With r²SCAN, we obtain for the orthorhombic niobium osmium boride NbOsB(130) surface (Pbam, #55) an E_surf of 3.1 J m⁻².
Calculations on Sr3AlSb3 (Cmce) with DD-r²SCANH with spin-orbit coupling yield a theoretical bandgap of 1.1 eV. When it is measured, the band gap is 0.7 eV.
Calculations on monoclinic nickel vanadium oxide Ni2V8O15 (C2/c, #15) with r²SCAN+U yield a theoretical density of 5.10 g/cm³, an energy relative to the most stable decomposition products of 19 meV/atom and a density of states at the Fermi level of 0.14 per eV per atom.
Calculations on the tetragonal nickel iridium silicide NiIr3Si2(211) surface (P-4m2, #115) (nonmagnetic calculation) with r²SCAN yield an E_surf of 2.3 J m⁻².
Calculations on θ-TaN (P-6m2) with r²SCAN, Reuss's bound at 300 K yield a bulk modulus (Reuss bound) at 300 K calculated with r²SCAN of 350.5 GPa. As measured, it has a bulk modulus of 351 GPa (powder, in situ high-pressure X-ray diffraction).
Calculations on the orthorhombic MoF6(100) surface with r²SCAN+rVV10 yield an E_surf of 0.1 J m⁻².
With Boltzmann equation in r²SCAN, with Y's mass set to 45, we obtain for Y3InS6 (R3) (temperature: 300, mass of: Y, mass: 45.0) a wave-like tunneling fraction of the lattice thermal conductivity at 300 K from the Boltzmann transport equation in r2SCAN with the mass of one element altered of 11.00 %, a Γ_4ph/Γ_total of heat-carrying phonons at 300 K (r2SCAN, BTE, mass of one element changed) of 6.0 %, a κ-weighted median phonon MFP at 300 K with mass substitution on one element (Boltzmann transport, r2SCAN meta-GGA) of 40.9 nm, a BTE-calculated LTC along the a axis at 300 K using r2SCAN with one element assigned a different mass of 2.55 W m⁻¹ K⁻¹, a b-axis lattice thermal conductivity at 300 K (BTE, r2SCAN) with the atomic mass of one element changed of 2.55 W m⁻¹ K⁻¹ and a c-axis lattice thermal conductivity at 300 K from the Boltzmann transport equation in r2SCAN with the atomic mass of one element altered of 2.84 W m⁻¹ K⁻¹.
Calculations on HoNiO3 (Pnma) with r²SCAN, for the best-conducting or the mean polarisation (remark: above a zero of ε1 at 0.89 eV that is too damped to count) yield a lowest plasmon energy ħω_p (highest-conductivity or averaged polarization) of 12.92 eV.
With r²SCAN, we obtain for the (01-14) surface of La3ZnGa2 (P-3m1) an E_surf of 0.8 J m⁻².
Calculations on rhombohedral intermetallic Na6Ag7 (R-3m, #166) with r²SCAN+rVV10 yield a G-modulus of 16 GPa and a modulus of elasticity of 43 GPa.
Calculations on trigonal zinc hafnium nitride ZnHfN2 (P3m1, #156) with Boltzmann equation in the hybrid HSE06 yield an off-diagonal share of the lattice thermal conductivity at 300 K in an HSE06 BTE calculation of 2.04 %, a max/min LTC anisotropy at 300 K (DFT-HSE06 + BTE) of 1.16, a lowest directional lattice thermal conductivity at 300 K from the Boltzmann transport equation with HSE06 of 9.11 W m⁻¹ K⁻¹, a HSE06 mean relative line width of the phonon modes at 300 K from the Peierls-Boltzmann equation of 2.91 % and a directionally averaged HSE06 κL at 300 K of 10.1 W m⁻¹ K⁻¹.
Calculations on the monoclinic Ag2Al2TeS3(11-1) surface (C2, #5) with r²SCAN yield an E_surf of 0.5 J m⁻².
Calculations on rhombohedral lutetium bismuth oxide LuBi3O6 (R-3, #148) with r²SCAN yield a maximum zone-center phonon frequency without the nonanalytic correction of 628 cm⁻¹, a differential Raman cross-section per unit volume of the most intense peak between 120 and 400 cm⁻¹ of 307.4 10⁻⁹ per cm and steradian, a Raman area ratio A_peak/A_total (strongest peak within 120–400 cm⁻¹ over full spectrum) of 8 % and a Raman efficiency summed over all non-longitudinal modes between 120 and 400 cm⁻¹ of 1519.2 10⁻⁹ per cm and steradian.
With strained cells' stresses (r²SCAN+rVV10), we obtain for Ba3SbBO3 (P63/mmc) a longitudinal elastic modulus (AMSET input) of 89 GPa.
With r²SCAN, we obtain for orthorhombic intermetallic MgAg5 (Cmmm, #65) a bulk modulus B0 of 93 GPa.
Calculations on ZnAl5 (P4/mmm) with vdW-DF3-opt2 yield a cell volume per atom of 16 Å³/atom.
Calculations on Cu2ZnSiTeSe3 (Cm) with HSE06 yield a theoretical minimum direct band gap of 1.37 eV, a theoretical density of 5.33 g/cm³ and an energy relative to the most stable decomposition products of 17 meV/atom.
Calculations on Ti2NiSi2 (C2/m) with r²SCAN yield a bulk modulus B0 of 171 GPa.
With r²SCAN, we obtain for rhombohedral ZnTe6O13 (R-3, #148) a heat of formation of -1.1 eV per atom.
Calculations on monoclinic In3Se2S2 (C2/m, #12) with r²SCAN yield an electrical resistivity of a square nanowire 8 nm wide at 300 K (r2SCAN, with any SOC correction) of 84.0 μΩ-cm, a Drude relaxation time at 300 K (r2SCAN, with any spin-orbit correction) of 5.1 fs, a phonon-limited resistivity at 77 K from the Ziman formula (r2SCAN, including any spin-orbit correction) of 15.83 μΩ-cm, an ωp (r2SCAN + SOC correction, if any) of 3.38 eV, a phonon-limited (1/ρ)(dρ/dT) at T = 300 K of 0.351 % per K and a r2SCAN electrical resistivity anisotropy ratio (max/min, including any SOC correction) of 4.66.
Calculations on tetragonal Cu2ZnSiTe4 (I-4, #82) (temperature: 600, bands: hse06, carriers: electrons, doping: 19) with strained cells' stresses (r²SCAN) yield a longitudinal elastic modulus (AMSET input) of 94 GPa.
With r²SCAN, we obtain for the rhombohedral lead nickel fluoride PbNiF6(0001) surface (R-3, #148) an E_surf of 0.5 J m⁻².
With r²SCAN, we obtain for the tetragonal intermetallic Fe2Ir(105) surface (I4/mmm, #139) a WF of 4.4 eV.
With r²SCAN, we obtain for hexagonal holmium platinum arsenide HoPtAs (P6_3/mmc, #194) an As EFG Vzz of -10.00 10²¹ V/m², an As quadrupolar asymmetry parameter ηQ of 0.00, a zero-field NQR frequency ν_NQR of ⁷⁵As of 37.6 MHz and a CQ(⁷⁵As) of 75.2 MHz.